Formula & Space group & Case & Method & Result & measured \\
\hline
moganite (SiO2) & C2/c, no. 15 & - & evGW0 & computed bandgap energy 9.85 eV & SiO2 (quartz, P3121): band gap = 9.0 eV (approximate) \\
Sc3Ti2VSi3 & Pmmn, no. 59 & - & DFT (PBE) & formation enthalpy -0.68 eV/atom & - \\
CoTaN2 & P63/mmc, no. 194 & - & DFT (r2SCAN) & formation enthalpy -0.59 eV/atom & - \\
Pb2VCl6 & Fm-3m & - & DFT (PBE) & formation enthalpy -1.04 eV/atom & - \\
MnF3 & C2/c, no. 15 & - & r2SCAN+U & volume expansion upon Li insertion 7.8 %; V_avg for Li intercalation 4.08 V; average binding energy E_b of Li in the voids of the host lattice 4.08 eV/atom; number of Li atoms inserted per formula unit 0.5; ΔE vs. competing phases (Li-filled host) 29 meV atom⁻¹ & - \\
CaO2 & C2/c, no. 15 & - & DFT (r2SCAN) & bulk elastic modulus 99 GPa & - \\
NaEuCu2F8 & I422, no. 97 & - & DFT (r2SCAN) & V/N 12.6 Å³ per atom & - \\
ZnMoO4 & R-3, no. 148 & - & r2SCAN+D4 & magnetization M 0.00 μB per atom & - \\
Ba2TiO3 & Immm & - & DFT (r2SCAN) & formation enthalpy -2.85 eV/atom & - \\
Hf4Nb2O13 & P1 & - & hybrid DFT (HSE06) & computed bandgap energy 3.87 eV & - \\
SmTlPb2 & P4/mmm, no. 123 & - & DFT (PBEsol) & f → unoccupied band transition energy within Hubbard-I 6.2 eV & - \\
CsNbTe3 & P63mc, no. 186 & - & DFT (PBE) & V/N 38.1 Å³ per atom & - \\
VTcF6 & C2/m, no. 12 & - & r2SCAN+U & computed bandgap energy 0.82 eV & - \\
ZrFe6Ge6 & P6/mmm, no. 191 & - & DFT (r2SCAN) & V/N 13.9 Å³ per atom & volume = 13.59 Å³/atom (diffraction) \\
Y4Cu3Al5 & Amm2, no. 38 & - & DFT (r2SCAN) & modulus of rigidity (G) 54 GPa; modulus of elasticity in tension 135 GPa & - \\
HfNb3Co8 & R3m, no. 160 & - & DFT (r2SCAN) & computed bandgap energy 0.00 eV & - \\
Fe8Co3Rh5 & Pm-3m, no. 221 & - & DFT (r2SCAN) & magnetization M 2.28 μB per atom & - \\
LiCa6Al & I4/mmm & - & DFT (r2SCAN) & ρ 1.61 g/cm³; decomposition energy (negative if stable) 25 meV atom⁻¹; cohesive energy (E_coh) 2.27 eV/atom; total DOS at the Fermi energy 0.98 per eV per atom & - \\
Mn5O8 & R-3m & - & r2SCAN+U & formation enthalpy -1.88 eV/atom & - \\
AcMnSi & P4/nmm, no. 129 & - & DFT (r2SCAN) & largest local moment 3.67 Bohr magnetons; magnetisation μ_0M 0.00 T; absolute DOS spin polarization at E_F 0.0 %; ferromagnetic stabilization energy relative to the lowest competing magnetic order -171 meV per magnetic atom & - \\
Ce2B7C & P4bm & - & DFT (PBE) & magnetization M 0.00 μB per atom & - \\
Cs4RhSbCl12 & P4/mmm, no. 123 & - & r2SCAN+rVV10 & magnetization M 0.00 μB per atom & - \\
Y2FePt3 & R-3m, no. 166 & - & DFT (r2SCAN) & computed bandgap energy 0.00 eV & - \\
CaNiSi & Pnma, no. 62 & no spin & DFT (r2SCAN) & ρ 4.15 g/cm³; cohesive energy (E_coh) 4.31 eV/atom; total DOS at the Fermi energy 0.58 per eV per atom & - \\